Computed values

tetragonal CaMnSi (space group #139) by DFT-r2SCAN => highest magnetic moment on any atom 3.52 Bohr magnetons, volume magnetization μ_0M 0.00 T, magnitude of the spin polarisation P at the Fermi energy 0.0 %, min(E_non-FM) − E_FM -16 meV per magnetic atom; vs experiment: CaMnSi (P4/nmm): ordered moment = 3.3 μB (for Mn, roughly, by neutron diffraction)